{"formula": "IrMo4Al5", "sg": "P4/mmm", "xc": "vdW-DF3-opt1", "calculated band gap [eV]": 0.00}
{"formula": "Kr", "sg": "Im3̄m, #229", "case": "at 4 GPa", "experiment": "Kr (solid, Fm-3m) at ambient pressure: band gap = 11.61 eV", "xc": "HISS", "calculated band gap [eV]": 9.61}
{"formula": "NiCu3", "sg": "Pmm2", "xc": "r2SCAN", "reflectance at 589 nm [%]": 65.27, "refractive index at 589 nm": 2.193, "extinction coefficient at 589 nm": 3.881, "refractive index at 193 nm": 1.010, "extinction coefficient at 193 nm": 1.731}
{"formula": "MgCoZn₂O₆", "sg": "R3, #146", "case": "at 5 GPa", "xc": "LDA", "largest spin moment on one atom [μB]": 1.160}
{"formula": "RbTlCu₄Cl₄I₂", "sg": "Pm, #6", "xc": "r2SCAN", "mean electron effective mass [m_e]": 0.64}
{"formula": "Cs2N3Br", "sg": "P4/mbm", "xc": "HSEsol", "mean electron effective mass [m_e]": 0.66}
{"formula": "Ti₃Te₄", "sg": "C2/m, #12", "xc": "rSCAN", "density of states within about 0.2 eV of the Fermi level [states/eV per atom]": 0.844}
{"formula": "Pd₇Hg", "sg": "Fm3̄m, #225", "xc": "GFN1-xTB (tight binding)", "shear modulus (Hill average) [GPa]": 18.71, "Young's modulus (Hill average) [GPa]": 53.45, "elastic constant C11 [GPa]": 136.7, "elastic constant C12 [GPa]": 117.5, "elastic constant C44 [GPa]": 29.23, "Poisson's ratio (Hill average)": 0.428}
{"formula": "Cr₃FeCo₄", "sg": "I4/mmm, #139", "xc": "r2SCAN", "remark": "doubtful: the cell isn't fully relaxed", "volume [Å³/atom]": 11.6}
{"formula": "CdHgZn3Se5", "sg": "R3m", "xc": "Stillinger-Weber (force field)", "volume [Å³/atom]": 24.7}
{"formula": "NaLi2Y3S6", "sg": "C2/m", "xc": "r2SCAN", "density [g/cm³]": 3.232, "mean distance to the nearest neighbour [Å]": 2.735, "lattice constant a [Å]": 6.818, "lattice constant b [Å]": 11.81, "lattice constant c [Å]": 6.724, "β of the conventional cell [°]": 109.7}
{"formula": "Co₆Al₅Ga₃", "sg": "Pm, #6", "case": "Pm order with 75% unlike pairs", "xc": "PBEsol", "volume [Å³/atom]": 12.6}
{"formula": "post-perovskite MgGeO₃", "case": "+1% biaxial strain in the (001) plane", "experiment": "unstrained MgGeO3 (Pbca): optical gap = 5.68 eV (polycrystal, 295 K, diffuse reflectance)", "xc": "MN15", "calculated band gap [eV]": 6.91}
{"formula": "CuInSn₂O₆", "sg": "R3, #146", "case": "-1.5% uniaxial strain along [0001]", "xc": "r2SCAN", "density of states within about 0.2 eV of the Fermi level [states/eV per atom]": 0.750, "energy relative to the unstrained cell [meV/atom]": 1.235, "uniaxial stress, positive in tension [GPa]": -1.889}
{"formula": "BeCd₂Se₂Te", "sg": "P3m1, #156", "case": "on the lattice of BeZn2Se2Te", "xc": "HSE06", "mean electron effective mass [m_e]": 0.16}
{"formula": "C₂₆H₁₆Se₂", "sg": "P2₁/c, #14", "xc": "HSE06+D3", "density [g/cm³]": 1.720, "mean distance to the nearest neighbour [Å]": 1.190, "lattice constant a [Å]": 7.287, "lattice constant b [Å]": 9.488, "lattice constant c [Å]": 13.62, "β of the conventional cell [°]": 94.38}
{"formula": "In₄PAsSb₂", "sg": "Aem2, #39", "case": "at 1.5 GPa", "xc": "r2SCAN", "volume [Å³/atom]": 30.1}
{"formula": "LiNO₃", "sg": "R3̄c, #167", "case": "+1% uniaxial strain along [1-100]", "xc": "PBEsol", "static dielectric constant": 7.1}
{"formula": "CuAl3As2S2", "sg": "P-4m2", "xc": "PBEsol", "volume [Å³/atom]": 20.4}
{"formula": "Sc₃CoRh₂Pt₆", "sg": "C2/m, #12", "xc": "BEEF-vdW", "density of states within about 0.4 eV of the Fermi level [states/eV per atom]": 0.849, "spin polarisation near the Fermi level [%]": -17.54, "largest spin moment on one atom [μB]": 1.664}
{"formula": "Nb₂V₃Mo₂", "sg": "R3̄m, #166", "xc": "HSE06", "remark": "doubtful: this method may have relaxed the cell to another structure than the given one", "density of states within about 0.2 eV of the Fermi level [states/eV per atom]": 0.867}
{"formula": "Ru4Nb3C6", "sg": "R-3m", "xc": "SOGGA11", "density of states within about 0.4 eV of the Fermi level [states/eV per atom]": 0.471}
{"formula": "Ga₃PAs₂", "sg": "I4̄m2, #119", "xc": "LAK", "formation energy [eV/atom]": -0.51}
{"formula": "PbCa₃O₄", "sg": "Pm3̄m, #221", "xc": "PBEsol+D3", "lowest optical phonon at the zone centre (negative if imaginary) [cm⁻¹]": 98.77}